Within PBEsol, LaPtSb (F-43m) is found to have an incompressibility of 97 GPa.
Within PBE, hexagonal ZnTe (P6₃mc) is found to have a V/N of 29.9 A^3/atom. Experiment gives ZnTe (P63mc) a volume of 27.59 Å³/atom (diffraction).